t-Na3PS4 was studied in r²SCAN, where its electronic permittivity equals 3.86, its ionic permittivity equals 5.73, its refractive index equals 1.96, its birefringence equals 0.012, its reflectance below the gap equals 0.106 and its electronic polarisability equals 19.9 Å³ per formula unit.

CsMgBr3 in P63/mmc was studied in r2SCAN and r2SCAN+rVV10, where its electronic permittivity equals 3.01, its ionic permittivity equals 3.83, its refractive index equals 1.74, its birefringence equals 0.011, its reflectance below the gap equals 0.072 and its electronic polarisability equals 15.2 Å³ per formula unit.

Ca4P6O19 in P-1 was studied in r²SCAN, where its electronic permittivity equals 2.59, its ionic permittivity equals 5.49, its refractive index equals 1.61, its birefringence equals 0.013, its reflectance below the gap equals 0.054 and its electronic polarisability equals 30.8 Å³ per formula unit.

Zn2SnO4 in Cmmm was studied in HSE06, where its electronic permittivity equals 3.91, its refractive index equals 1.98, its birefringence equals 0.066, its reflectance below the gap equals 0.108 and its electronic polarisability equals 9.63 Å³ per formula unit. As measured, Zn2SnO4 (Fd-3m) has an electronic permittivity of 4.13 (film, optical reflectance) and a refractive index of 2.

Within HSE06, BiSeBr in Pnma is found to have an electronic permittivity of 7.74, a refractive index of 2.78, a birefringence of 0.534, a reflectance below the gap of 0.222 and an electronic polarisability of 14.8 Å³ per formula unit.

Rb6HgSe4 in P63mc was studied in HSE06, where its electronic permittivity equals 3.80, its refractive index equals 1.95, its birefringence equals 0.022, its reflectance below the gap equals 0.103 and its electronic polarisability equals 46.5 Å³ per formula unit.

MnNbMoO6 in P42nm was studied in r2SCAN+U and HSE06, where its electronic permittivity equals 6.64, its ionic permittivity equals 116, its refractive index equals 2.58, its birefringence equals 0.133, its reflectance below the gap equals 0.194 and its electronic polarisability equals 16.2 Å³ per formula unit.

alpha-Dy2S3 was studied in r²SCAN, where its electronic permittivity equals 7.32, its ionic permittivity equals 10.0, its refractive index equals 2.71, its birefringence equals 0.082, its reflectance below the gap equals 0.212 and its electronic polarisability equals 17.4 Å³ per formula unit. Measurements on Dy2S3 (γ, Th3P4-defect structure, I-43d) find an electronic permittivity of 7.8.

Eu2SiO3Cl2 in I4/m was studied in HSE06, where its electronic permittivity equals 3.15, its refractive index equals 1.78, its birefringence equals 0.041, its reflectance below the gap equals 0.078 and its electronic polarisability equals 14.7 Å³ per formula unit.

Within r²SCAN, NaAsF6 in Fm-3m (remark: has imaginary modes) is found to have an electronic permittivity of 1.70, a refractive index of 1.30, a birefringence of 0.000, a reflectance below the gap of 0.017, an electronic polarisability of 5.81 Å³ per formula unit and a highest polar longitudinal frequency of 748 cm-1.

Ba2Zn2(PO4)2(TeO3) in P21/c was studied in HSE06, where its electronic permittivity equals 2.95, its refractive index equals 1.72, its birefringence equals 0.037, its reflectance below the gap equals 0.070 and its electronic polarisability equals 25.1 Å³ per formula unit.

Gd2Ti2O7 in Cmc21 was studied in HSE06, where its electronic permittivity equals 4.58, its refractive index equals 2.14, its birefringence equals 0.030, its reflectance below the gap equals 0.132 and its electronic polarisability equals 17.2 Å³ per formula unit. As measured, Gd2Ti2O7 (Fd-3m) has a refractive index of 2.34 (film, approximate).

Within HSE06, andalusite-type Al2GeO5 is found to have an electronic permittivity of 2.78, a refractive index of 1.67, a birefringence of 0.016, a reflectance below the gap of 0.063 and an electronic polarisability of 8.04 Å³ per formula unit.

ZrSnF6 in P2/c was studied in r2SCAN and r2SCAN+rVV10, where its electronic permittivity equals 3.09, its ionic permittivity equals 14.1, its refractive index equals 1.76, its birefringence equals 0.082, its reflectance below the gap equals 0.075 and its electronic polarisability equals 10.5 Å³ per formula unit.

BaTi3(BO3)4 in C2 was studied in r2SCAN+U and HSE06, where its electronic permittivity equals 3.86, its ionic permittivity equals 10.7, its refractive index equals 1.96, its birefringence equals 0.090, its reflectance below the gap equals 0.106 and its electronic polarisability equals 25.3 Å³ per formula unit.

NaBaIrH6 in F-43m was studied in HSE06, where its electronic permittivity equals 3.40, its refractive index equals 1.84, its birefringence equals 0.000, its reflectance below the gap equals 0.088 and its electronic polarisability equals 12.5 Å³ per formula unit.

Within r2SCAN and r2SCAN+rVV10, SeS in C2 is found to have an electronic permittivity of 6.64, an ionic permittivity of 0.15, a refractive index of 2.58, a birefringence of 0.668, a reflectance below the gap of 0.194 and an electronic polarisability of 8.46 Å³ per formula unit.

LiAsF6 in R-3 was studied in r²SCAN, where its electronic permittivity equals 1.99, its ionic permittivity equals 3.07, its refractive index equals 1.41, its birefringence equals 0.000, its reflectance below the gap equals 0.029 and its electronic polarisability equals 5.47 Å³ per formula unit.

FePtSbO6 in P-31c was studied in HSE06, where its electronic permittivity equals 5.74, its refractive index equals 2.40, its birefringence equals 0.215, its reflectance below the gap equals 0.169 and its electronic polarisability equals 14.5 Å³ per formula unit.

Within HSE06, ZnCrVO4 in Imma is found to have an electronic permittivity of 4.45, a refractive index of 2.11, a birefringence of 0.064, a reflectance below the gap of 0.127 and an electronic polarisability of 9.36 Å³ per formula unit.

Within r²SCAN, AgMg2F5 in Cmcm is found to have an electronic permittivity of 2.24, an ionic permittivity of 3.67, a refractive index of 1.50, a birefringence of 0.016, a reflectance below the gap of 0.040 and an electronic polarisability of 6.91 Å³ per formula unit.

CoMnSc2O6 in P21/c was studied in r2SCAN+U and HSE06, where its electronic permittivity equals 5.61, its ionic permittivity equals 15.7, its refractive index equals 2.37, its birefringence equals 0.097, its reflectance below the gap equals 0.165 and its electronic polarisability equals 14.5 Å³ per formula unit.

SrO2 in I4/mmm was studied in HSE06, where its electronic permittivity equals 2.99, its refractive index equals 1.73, its birefringence equals 0.093, its reflectance below the gap equals 0.071 and its electronic polarisability equals 3.97 Å³ per formula unit.

Within r²SCAN, GeSiS4 in I-4 is found to have an electronic permittivity of 5.15, an ionic permittivity of 2.48, a refractive index of 2.27, a birefringence of 0.042, a reflectance below the gap of 0.151 and an electronic polarisability of 19.4 Å³ per formula unit.

Zn2NiTeO6 in C2/c was studied in r2SCAN+U and HSE06, where its electronic permittivity equals 4.06, its ionic permittivity equals 8.36, its refractive index equals 2.02, its birefringence equals 0.074, its reflectance below the gap equals 0.113 and its electronic polarisability equals 13.1 Å³ per formula unit.

Within HSE06, Ca(NH2)2 in P21/c is found to have an electronic permittivity of 2.73, a refractive index of 1.65, a birefringence of 0.018, a reflectance below the gap of 0.060 and an electronic polarisability of 5.86 Å³ per formula unit.

TlAsF6 in R-3 was studied in r²SCAN, where its electronic permittivity equals 2.37, its ionic permittivity equals 6.65, its refractive index equals 1.54, its birefringence equals 0.022, its reflectance below the gap equals 0.045 and its electronic polarisability equals 9.07 Å³ per formula unit.

saltonseaite (K3NaMnCl6) was studied in r2SCAN+U+rVV10 and HSE06, where its electronic permittivity equals 2.54, its ionic permittivity equals 3.16, its refractive index equals 1.59, its birefringence equals 0.000, its reflectance below the gap equals 0.052 and its electronic polarisability equals 22.9 Å³ per formula unit.

Within HSE06, AlNbO4 in C2/m is found to have an electronic permittivity of 3.75, a refractive index of 1.94, a birefringence of 0.043, a reflectance below the gap of 0.102 and an electronic polarisability of 8.06 Å³ per formula unit.

YIn(AsO4)2 in I-4m2 was studied in r²SCAN, where its electronic permittivity equals 3.54, its ionic permittivity equals 6.54, its refractive index equals 1.88, its birefringence equals 0.127, its reflectance below the gap equals 0.093 and its electronic polarisability equals 16.6 Å³ per formula unit.

CuNbF6 in R-3 was studied in HSE06, where its electronic permittivity equals 3.50, its refractive index equals 1.87, its birefringence equals 0.082, its reflectance below the gap equals 0.092 and its electronic polarisability equals 11.9 Å³ per formula unit.

Within r²SCAN, Ti(AsO4)F in C2/c is found to have an electronic permittivity of 3.92, an ionic permittivity of 15.0, a refractive index of 1.98, a birefringence of 0.223, a reflectance below the gap of 0.108 and an electronic polarisability of 10.6 Å³ per formula unit.